Calculations on Pb2ZnO3 [Immm] with PBE yield a conduction-band effective mass of 0.23 m_e. Calculations on MoS2Se2Ta [P3m1] with PBE+D3(BJ) yield a volume per atom of 19 Å3/atom. With PBE, we obtain for cubic O2Zr [Fm-3m] (external pressure of 6 GPa) a theoretical min. direct gap of 3.823 eV. Experiment gives O2Zr (monoclinic, P21/c) at ambient pressure a smallest direct gap of 5.3 eV (electron energy loss spectroscopy). Calculations on TaRuRhAl intermetallic [P4mm] with PBEsol yield a DOS near E_F (about ±0.2 eV) of 0.578 states/eV per atom, an avg. Fermi velocity v_F of 4.289 10⁵ m/s, an isotropic shear modulus μ (Hill approximation) of 94.03 GPa, a Young's modulus E in the Hill approximation of 248.9 GPa, a C11 of 351.0 GPa and a C12 of 151.7 GPa. With PET-OMat-S (machine-learned potential), we obtain for Ti3Pd4NiSi8 (titanium palladium nickel silicide) [Pm] (-1% [100] uniaxial strain) a strain energy of 0.536 meV per atom and a uniaxial stress σ (positive in tension) of -1.191 GPa. With PBEsol, we obtain for RuW7 intermetallic [Im-3m] (+0.8% [111] uniaxial strain) a DOS near E_F (about ±0.2 eV) of 0.694 states/eV per atom, a strain energy of 1.127 meV per atom and a uniaxial stress σ (positive in tension) of 3.034 GPa. Calculations on Pt3Se5Te [P3m1] (+2.4% biaxial strain in (0001), no Poisson relaxation) with rev-vdW-DF2 yield a DOS near E_F (about ±0.2 eV) of 0.371 states/eV per atom, a strain energy of 16.45 meV per atom and a ⟨σ_∥⟩ (tension positive) of 4.923 GPa. With PBEsol, we obtain for TiCrCo4 [F-43m] a theoretical band gap of 0.0 eV. With r2SCAN, we obtain for Sr2Cu2CrO5 (strontium copper chromium oxide) [Immm] a total magnetic moment per atom of 0.0 μB per atom. With r2SCAN, we obtain for WMo2N3 [P63/mmc] a volume per atom of 10 Å3/atom. Calculations on ReSSe [P-3m1] with PBE+D3(BJ) yield a volume per atom of 18 Å3/atom. Calculations on SnO2 [P42/nmc] with r2SCAN (remark: doubtful: the cell is unstable against strain in DFT) yield a C11 of 286.2 GPa, a C12 of 271.1 GPa, a C13 of 71.72 GPa, a C33 of 199.0 GPa and a C44 of -28.00 GPa. Calculations on Pb3SnO (lead tin oxide) [Pm-3m] with PBEsol yield a formation energy from the elements of -0.3 eV per atom. With PBEsol, we obtain for Ru4GeSi [P-6m2] (at 6 GPa) a volume per atom of 13 Å3/atom. Calculations on NbP (niobium phosphide) [I4_1md] with PBE (remark: without LO-TO splitting) yield a highest phonon wavenumber at q = 0 (without LO–TO splitting) of 381 cm^-1. In the lab, it shows a highest zone-centre phonon of 391 cm⁻¹ (single crystal, Raman at room temperature). Calculations on S7SeTi2W2 [Cm] with GFN1-xTB (tight binding) yield a theoretical band gap of 0.0 eV. With PBE, we obtain for ReGe2 [I4/mmm] a volume per atom of 15 Å3/atom. With r2SCAN, we obtain for WMoS4 (tungsten molybdenum sulfide) [P-6m2] a theoretical min. direct gap of 1.665 eV. In the lab, WMoS4 (alloy, P63/mmc) shows a smallest direct gap of 1.85 eV (photoluminescence). Calculations on MgAl intermetallic [Fd-3m] with WC yield an avg. Fermi velocity v_F of 9.980 10⁵ m/s. Calculations on In3GaTe4 (indium gallium telluride) [I-42m] with PBEsol yield a lowest optical phonon frequency at Γ (imaginary shown as negative) of -29.87 cm^-1. Calculations on HfZr3O8 (hafnium zirconium oxide) [Pmm2] (+0.5% biaxial strain parallel to (010)) with r2SCAN yield a volume per atom of 11 Å3/atom. Calculations on As4Ca3Cl4P2 [P3m1] with rev-vdW-DF2 (remark: doubtful) yield a DOS near E_F (about ±0.4 eV) of 0.415 states/eV per atom. With HSEsol, we obtain for Lu4Ti3O12 [R-3] (at 8 GPa) a theoretical min. direct gap of 4.196 eV. With PBEsol, we obtain for Y2InGaO6 (yttrium indium gallium oxide) [P-6m2] a conduction-band effective mass of 0.37 m_e. With PBE, we obtain for Sr2TaSnO6 (strontium tantalum tin oxide) [P4/mmm] a D_calc of 6.636 g/cc, a mean nearest-neighbor separation of 2.201 Å, an a of 4.134 Å, a length of lattice vector c of 8.358 Å and an average distance from the Sr site to its 12 nearest neighbors of 2.936 Å. Calculations on CuAl2-type NiZr2 (+3% biaxial strain in (100), no Poisson relaxation) with CHGNet 0.3.0 (machine-learned potential) yield a strain energy of 23.05 meV per atom and a ⟨σ_∥⟩ (tension positive) of 5.782 GPa. With rev-vdW-DF2, we obtain for Ge2As2O5 [P-3m1] a formation energy from the elements of -0.8 eV per atom. With SevenNet-0 (machine-learned potential), we obtain for CuAlO2 (copper aluminum oxide) [P3m1] a volume per atom of 11 Å3/atom. Experimentally, CuAlO2 (R-3m) has a volume of 10.04 Å³/atom (diffraction). Calculations on CdZn5Te6 [P3m1] with Stillinger-Weber (force field) yield a C44 of 17.55 GPa. With r2SCAN, we obtain for ScInN2 [R-3m] a conduction-band effective mass of 0.73 m_e. Calculations on HfTa2ZrSi4 (hafnium tantalum zirconium silicide) [Pmm2] with rev-vdW-DF2 yield a DOS near E_F (about ±0.2 eV) of 0.494 states/eV per atom. Calculations on In2Cu [Fm-3m] (-0.8% uniaxial strain along [001]) with PBEsol yield a volume per atom of 20 Å3/atom.